1. NaBS4O14 (P21/c): r²SCAN mean atomic volume 14 Å^3/atom
2. Ta3GeC2 (P6_3/mmc, #194): r²SCAN mean atomic volume 13 Å^3/atom
3. Mg2PtZn (I-4m2): r²SCAN mean atomic volume 16 Å^3/atom
4. CaCr2O4 (Cmcm, #63): r2SCAN+U mean atomic volume 10 Å^3/atom [expt.: CaCr2O4 (Pmmn): volume 11.79 Å³/atom (diffraction)]